AlH3 (R-3c) was studied in r2SCAN meta-GGA, where its atomic volume equals 8.3 Å3/atom. In the lab, AlH3 (Pnnm) shows a volume of 9.52 Å³/atom (293 K, diffraction).
Within DFT (PBE), ordered Sn0.5Ge0.25Si0.25 (R3m) is found to have an E_f of 0.12 eV/atom.
Within DFT (PBE), Pr2NiSi2 (C2/m) is found to have a lattice parameter a of 11.15 Å, a b of 4.187 Å, a lattice parameter c of 10.34 Å and a cell angle beta (conventional cell) of 118.1 deg.
TlSe-type TlInS2 (I4/mcm) was studied in PET-OMAD-S (machine-learned potential) (remark: without LO-TO splitting), where its maximum zone-center phonon frequency (no LO-TO splitting) equals 329 1/cm.